Simulation summary

Mg2CoPtCu4 (I4/mmm, No. 139)
functional: GGA-PBEsol
remark: not the ground state
second-order elastic constant C13: 120.8 GPa
second-order elastic constant C33: 187.8 GPa
second-order elastic constant C44: 102.1 GPa
largest local spin magnetic moment μ_spin: 0.999 μ_B
Voigt-Reuss-Hill Poisson ratio ν_VRH: 0.302
longitudinal acoustic velocity (polycrystalline average): 4.972 km s⁻¹

Hf2CoZnGe2 (P3m1, No. 156)
functional: MACE-MPA-0 (machine-learned potential)
second-order elastic constant C44: 85.01 GPa
Voigt-Reuss-Hill Poisson ratio ν_VRH: 0.283
longitudinal acoustic velocity (polycrystalline average): 4.691 km s⁻¹
polycrystalline transverse sound velocity: 2.579 km s⁻¹
Debye temperature ΘD from the average sound velocity: 338.0 K

ordered Al0.5In0.25Ga0.25 (P4/mmm, No. 123)
functional: r2SCAN+rVV10
remark: doubtful
density of states N(E) averaged over approximately EF ± 0.2 eV: 0.376 states/eV per atom
mean carrier speed at the Fermi energy: 12.65 10⁵ m/s

SrLiBi (I41md)
functional: PET-OMat-S (machine-learned potential)
enthalpy of formation: -0.72 eV atom⁻¹

c-zirconium(IV) nitride
functional: GAM
calculated minimum direct energy gap: 0.885 eV
experiment: band gap = 1.6 eV (cubic (c-Zr3N4))

Mn2B2Si (Cmmm, No. 65)
functional: GGA-PBEsol
calculated band gap Eg: 0.00 eV

PdIn3Zn4 (P4/mmm, No. 123)
functional: r2SCAN+D3(BJ)-ATM+SOC
density of states N(E) averaged over approximately EF ± 0.2 eV: 0.292 states/eV per atom

Sr2Ca2Ru4SiGe3 (I4mm), +2.4% biaxial strain in the (001) plane
functional: r²SCAN
lowest optical phonon frequency at Γ (imaginary shown as negative): 95.60 1/cm

YTiPtPd (F-43m), on the lattice of YScPtPd
functional: BLYP
calculated band gap Eg: 0.00 eV

SrMgTl2Cl6 (R-3, No. 148)
functional: r²SCAN
remark: without LO-TO splitting
highest-frequency Γ mode without LO–TO splitting: 265 1/cm

In4AlP4As (Imm2, No. 44)
functional: HSE
calculated band gap Eg: 1.48 eV

Ca3MgO4 (Cmmm, No. 65)
functional: LDA
calculated band gap Eg: 3.74 eV

BeZn2STe2 (P63mc)
functional: PBEsol+D3(BJ)
K0: 65 GPa

SnGeSi4 (P3m1)
functional: r²SCAN
volume per atom: 22.8 A^3/atom

Ti4Ru3Cu (Pmmm, No. 47)
functional: PET-OMat-S (machine-learned potential)
K0: 181 GPa

RbK2ScCl6 (R-3, No. 148), [11-20] axis strained uniaxially by +1.5%
functional: r²SCAN
cell parameter a: 7.840 Å
unit cell dimension c: 17.97 Å
volumetric mass density: 2.170 g/cc
⟨dNN⟩: 2.700 Å
distance from chlorine to the closest atom in its first coordination shell: 2.499 Å
longest Cl bond length in the first coordination shell: 2.507 Å

LaYTa2O8 (P2, No. 3), under biaxial strain of -2.4% in the (001) plane
functional: GGA-PBEsol
elastic strain energy: 12.09 meV per atom
mean in-plane normal stress in the tension-positive convention: -6.522 GPa

nickel germanide (Pmmn, No. 59)
functional: LDA
density of states N(E) averaged over approximately EF ± 0.2 eV: 0.309 states/eV per atom
mean carrier speed at the Fermi energy: 6.031 10⁵ m/s

ZnYGaSn (Pmmm, No. 47)
functional: r2SCAN+rVV10
volume per atom: 20.5 A^3/atom

Na3TaSSe3 (R3m, No. 160)
functional: HLE16
average electronic part of the relative permittivity: 2.189
directionally averaged long-wavelength refractive index: 1.480
extraordinary minus ordinary refractive index: -0.025

ZrHgSe2 (R3m, No. 160)
functional: GGA-PBEsol
cell parameter a: 3.691 Å
unit cell dimension c: 26.41 Å
volumetric mass density: 7.190 g/cc
⟨dNN⟩: 2.864 Å

zirconium monotelluride (I4_1md, No. 109)
functional: r2SCAN+SOC
volume per atom: 24.3 A^3/atom
experiment: ZrTe (P-6m2): volume = 23.68 Å³/atom (diffraction)

AgZn2AlO4 (I-42m, No. 121)
functional: r²SCAN
enthalpy of formation: -1.82 eV atom⁻¹

Na2PdH6 (Fm-3m, No. 225)
functional: LDA
calculated band gap Eg: 2.49 eV